First-principles data

When Sr2La2MgTi3O12 (P1) is calculated with DFT-r2SCAN, the r2SCAN phonon thermal conductivity in the a direction at 300 K from Boltzmann transport theory is 2.54 W m-1 K-1, the lattice thermal conductivity along the b axis at 300 K (BTE, r2SCAN) is 2.44 W m-1 K-1, the κ_L,c(300 K) from DFT (r2SCAN) + phonon BTE is 2.17 W m-1 K-1, the phonon MFP at 50% of cumulative κ_L at 300 K from the Boltzmann transport equation with r2SCAN is 4.9 nm, the isotropic average of the lattice thermal conductivity tensor at 300 K without isotopic disorder (phonon Boltzmann equation, r2SCAN meta-GGA) is 2.39 W m-1 K-1 and the r2SCAN BTE 4ph share of heat-carrying phonon scattering at T = 300 K is 13.4 %. When Mg3CdSe4 (Pmn21) is calculated with DFT-HSE06, the computed smallest valence-to-conduction band separation at the same k-point is 3.14 eV. When Hf3Re2Au intermetallic (P4/mmm) is calculated with the Boltzmann equation for a metal (on r2SCAN's electron-phonon coupling, with PBEsol's spin-orbit correction), the electronic mean free path ℓ at T = 300 K from r²SCAN, with any spin–orbit coupling correction included is 6.4 nm, the resistivity due to electron-phonon scattering at 300 K is 36.05 micro-ohm cm, the line resistivity at 8 nm linewidth and 300 K (square cross-section, r2SCAN with any spin-orbit coupling correction) is 50.2 micro-ohm cm, the Drude relaxation time at 300 K (r2SCAN, with any spin-orbit correction) is 10.0 fs, the ratio of worst-direction to best-direction resistivity in r2SCAN, after any SOC correction is 1.31 and the ρ_ph(300 K) along the best-conducting direction (r2SCAN, SOC-corrected where applicable) is 30.31 micro-ohm cm. We ran Boltzmann equation in the hybrid HSE06 on crednerite CuMnO2 (temperature: 300) and found that its mean frequency-normalised phonon linewidth at 300 K from HSE06 Boltzmann transport is 1.67 % and its wave-like tunneling fraction of κ_L at 300 K from the Boltzmann transport equation with HSE06 is 0.53 %. We ran Boltzmann equation in the hybrid HSE06 on Ge5Te6 (C2/c) (temperature: 300) and found that its mean fractional phonon linewidth ⟨Γ/ω⟩ at T = 300 K from HSE06 is 9.4 %. When lithium silver gallium telluride (LiAgGa2Te4) (I-4) is calculated with DFT-r2SCAN, the atomic volume is 30.4 Å³/atom. When Hf6C5N (C2/m) is calculated with DFT-r2SCAN, the density is 12.83 g/cm^3, the formation energy with respect to competing phases is -2 meV/atom, the E_coh is 8.02 eV/atom and the density of states at the Fermi energy is 0.13 per eV per atom. When the wurtzite ZnSe(21-30) surface is calculated with DFT-r2SCAN, the surface formation energy is 0.38 J/m2. In experiments on ZnSe (F-43m), the surface energy is 0.6 J/m² ((110) face, fracture energy, fracture experiments). When antiperovskite Co3ZnN is calculated with DFT-r2SCAN, the magnetic moment is 0.71 Bohr magnetons per atom. We ran DFT-HSE06 on copper magnesium aluminum telluride (CuMg2AlTe4) (I-42m) and found that its computed bandgap energy is 2.54 eV. When gold scandium selenide (AuScSe2) (R-3m) is calculated with DFT-r2SCAN, the shear modulus is 14 GPa and the modulus of elasticity in tension is 39 GPa. We ran r2SCAN+rVV10 on the (310) surface of Au3InBi2 (Cmcm) and found that its vacuum work function is 4.22 eV. When a (101)-oriented surface of neodymium chromium boride (NdCrB4) (Pbam) is calculated with DFT-r2SCAN, the vacuum work function is 3.69 eV. When silver zinc gallium telluride (AgZn2GaTe4) (Cm) is calculated with DFT-HSE06, the n-type Fermi surface complexity factor N_v*K* from HSE06 is 0.8, the smallest principal electron effective mass (HSE06) is 0.13 m0, the maximum eigenvalue of the electron effective mass tensor at the HSE06 level is 0.19 m0, the min[E_CB2(k) − E_CB1(k)] for k near the CBM (HSE06) is 0.98 eV, the assured Fermi surface complexity factor for electrons from HSE06 is 0.8 and the assured m*_DOS,e (HSE06) is 0.14 m0. We ran DFT-r2SCAN on SrGa2B2O7 (Cmcm) and found that its formation enthalpy is -2.57 eV/atom. We ran DFT-r2SCAN on CuCdAlTe3 (Cm) and found that its density is 5.44 g/cm^3, its formation energy with respect to competing phases is 17 meV/atom and its E_coh is 3.02 eV/atom. When rocksalt ScSe (Fm-3m) is calculated with linear response in PBEsol, the total EPC strength is 0.92. When Mg4CdTe5 (I-4) is calculated with HSEsol, the magnetic moment is 0.00 Bohr magnetons per atom. We ran DFT-HSE06 on NaGaGe2O6 pyroxene and found that its computed bandgap energy is 4.83 eV. We ran DFT-HSE06 on Ag2Ga2TeSe3 (C2) and found that its computed smallest valence-to-conduction band separation at the same k-point is 1.32 eV, its computed band-gap energy (incl. SOC) is 1.22 eV, its density is 5.64 g/cm^3 and its formation energy with respect to competing phases is 9 meV/atom. When copper gallium aluminum sulfide (Cu2GaAlS4) (I-4) is calculated with Boltzmann equation in r2SCAN+rVV10, the ratio of coherence conductivity κ_c to total lattice thermal conductivity κ_L at 300 K (BTE with the r2SCAN functional) is 1.28 %, the ratio of κ_L in the most conductive direction to that in the least conductive at 300 K (Boltzmann transport, r²SCAN) is 1.04, the worst-direction phonon thermal conductivity k_ph at 300 K (Boltzmann transport, r2SCAN) is 8.86 W m-1 K-1, the r2SCAN BTE mode-averaged phonon linewidth normalized by frequency at 300 K is 2.61 % and the Tr(κ_L)/3 at 300 K from DFT (r2SCAN) and the Boltzmann transport equation is 9.11 W m-1 K-1. We ran DFT-r2SCAN on Ta2Au intermetallic (Fmmm) and found that its atomic volume is 17.6 Å³/atom. When sodium barium rhenium oxide (NaBa2ReO6) (I4/m) is calculated with DFT-r2SCAN, the atomic volume is 14.3 Å³/atom. Experiment gives NaBa2ReO6 (Fm-3m) a volume of 14.18 Å³/atom (diffraction). When Bi3Sb2Te2 (C2/m) is calculated with r2SCAN+rVV10, the computed bandgap energy is 0.00 eV. When zirconium aluminum oxide (Zr3AlO) (Cmcm) is calculated with r2SCAN with the coupling to phonons, the Sommerfeld coefficient γ (r2SCAN, SOC-corrected where applicable) is 7.93 mJ/(mol K²). We ran DFT-PBEsol on calcium tantalum nitride (CaTaN2) (R-3m) and found that its mean linear thermal expansion coefficient at 300 K (full QHA, PBEsol) is 9.1 10⁻⁶/K and its absolute ratio of negative- to positive-Grüneisen mode contributions to thermal expansion at 300 K (PBEsol) is 0.00 %. We ran DFT-r2SCAN on AgCuHgGeS4 (I-4) and found that its electron-phonon coupling strength calculated with r2SCAN at a hole concentration of 0.05 per atom is 0.178, its r2SCAN logarithmically averaged phonon energy ħω_log at a doping of 0.05 holes per atom is 10.2 meV, its r2SCAN superconducting transition temperature from anisotropic theory with 0.05 holes per atom is 0.0 K and its SC transition temperature (r2SCAN, hole-doped, 0.05 h⁺/atom) is 0.0 K. We ran Boltzmann equation in the hybrid HSE06 on perovskite KUO3 (temperature: 300) (remark: without scattering by spins) and found that its average κ_L at 300 K (HSE06, BTE) is 6.55 W m-1 K-1, its smallest principal value of the HSE06 BTE lattice thermal conductivity tensor at 300 K is 6.55 W m-1 K-1 and its κ_L anisotropy (max/min) at 300 K from the HSE06 phonon BTE is 1.00. We ran strained cells' stresses (r2SCAN+U) on LuCuO3 (Pnma) and found that its input longitudinal modulus for the AMSET calculation is 245 GPa. We ran DFT-r2SCAN on Na2LiAu4 intermetallic (R-3m) and found that its atomic volume is 20.1 Å³/atom. We ran r2SCAN+U, Reuss's bound at 300 K on MgNi4O8 (R-3m) and found that its B_Reuss at 300 K at the r2SCAN+U level is 101.8 GPa. We ran r2SCAN+DMFT at 600 K with a fixed double counting on iron cobalt silicide (Fe8Co2Si) (C2/m) and found that its resistivity change with the assumed scattering rate scaled by 0.1 is 5 %, its DMFT power factor in the paramagnetic state at 600 K is 0.0 μW/(cm K²) and its paramagnetic DMFT electronic thermal conductivity at 600 K is 14.5 W m-1 K-1.